| Formula | Symmetry | Case | lab value | Theory | Remark | Result |
|---|---|---|---|---|---|---|
| CuAlSSe | Cc, #9 | - | - | PBE | - | energy of formation -0.73 eV per atom |
| Mg4SSeTe2 | P-42m | +0.5% biaxial strain in the (001) plane | - | HSE06@PBE | - | calculated band gap 2.58 eV |
| diamond-cubic Ge | Fd-3m | at 1.5 GPa | Ge (Fd-3m) at ambient pressure: volume 22.63 Å³/atom (diffraction) | PBEsol | - | volume 22.7 Å³ per atom |
| TiAl | P-6m2 | +2% biaxial strain in the (0001) plane | - | PBE | - | volume 17.2 Å³ per atom |
| CrFeCo4Ge2 | R-3m | - | - | PBE | - | net moment 1.24 μB per atom |
| ordered W0.5Mo0.5Te2 | P-6m2, #187 | (0001) in-plane biaxial strain of -2.25%, no out-of-plane cell relaxation | - | GLLB-SC | - | mean electron mass 0.40 electron masses |
| In3Ga3N4As2 | P3m1 | +0.5% biaxial strain in the (10-10) plane | - | PET-OMAD-S (machine-learned potential) | - | energy relative to the unstrained cell 0.443 meV/atom; mean in-plane stress, positive in tension 0.844 GPa |
| InB2P3 | R3 | - | - | PBEsol | - | calculated band gap 0.42 eV |
| ReSeS | P-6m2 | - | - | LDA (VWN) | - | density of states within about 0.4 eV of the Fermi level 0.719 states/eV per atom |
| cubic SnO2 | Pa-3, #205 | +2% equibiaxial strain in (111) | unstrained SnO2 (P42/mnm): volume 11.91 Å³/atom (diffraction) | CHGNet 0.3.0 (machine-learned potential) | - | volume 11.8 Å³ per atom |
| MnCdTe2 | R3m, #160 | fixed MnHgTe2 cell | - | PBEsol | - | largest spin moment on one atom 4.257 μB |
| W2TeO9 | Cmmm, #65 | - | - | PET-OMAD-S (machine-learned potential) | - | volume 15.2 Å³ per atom |
| Li2Al2Se3Te | C2, #5 | - | - | PBE | doubtful | hole mass (harmonic mean over directions) 0.548 m_e |
| In2AlGaSe2Te2 | - | isolated sheet | - | PBEsol | - | mean electron mass 0.18 electron masses |
| NbMoCSi | R3m, #160 | -1.2% equibiaxial strain in (11-20) | - | r2SCAN | - | strain normal to the (11-20) plane 1.565 % |
| NiSi | P6_3/mmc, #194 | - | NiSi (Pnma): volume 12.15 Å³/atom (diffraction) | GFN1-xTB (tight binding) | - | volume 14.2 Å³ per atom |
| InScN2 | Cm | on the lattice of InGaN2 | - | PBEsol | - | calculated band gap 1.80 eV |
| ScGaO3 | R-3, #148 | - | - | PBE | - | energy of formation -2.63 eV per atom |
| Li2CdSnS4 | Pmn2_1, #31 | +2.4% equibiaxial strain in (001) | unstrained Li2CdSnS4 (Pmn21): band gap 3.26 eV (powder, diffuse reflectance) | PBE0@PBE | - | calculated band gap 3.52 eV |
| MgGa3 | Pm-3m, #221 | fixed LuGa3 cell | - | PBEsol | - | elastic constant C44 17.04 GPa; Poisson's ratio (Hill average) 0.381; longitudinal speed of sound in a polycrystal 3.865 km/s; transverse speed of sound in a polycrystal 1.698 km/s; elastic Debye temperature 218.6 K |
| Rb3Cl2Br | P-6m2 | -2.4% uniaxial strain along [0001] | - | PBE | - | lattice constant a 4.699 Å; lattice constant c 12.21 Å; density 2.895 g/cm³; mean distance to the nearest neighbour 3.371 Å; shortest distance from Br to its first shell of neighbours 3.446 Å; longest distance from Br to its first shell of neighbours 3.446 Å |
| B2NP | P3m1, #156 | at 4 GPa | - | GFN1-xTB (tight binding) | - | density of states within about 0.4 eV of the Fermi level 0.197 states/eV per atom |
| stannite Cu2ZnSnSe4 | - | +1.6% equibiaxial strain in (001) | unstrained Cu2ZnSnSe4 (I-42m): volume 22.93 Å³/atom (diffraction) | PET-MAD-S 1.6 (machine-learned potential) | - | volume 23.5 Å³ per atom |
| alpha-SnS | Pnma, #62 | +3% equibiaxial strain in (100) | - | rev-vdW-DF2 | - | longest distance from Sn to its first shell of neighbours 2.710 Å; strain normal to the (100) plane -1.668 % |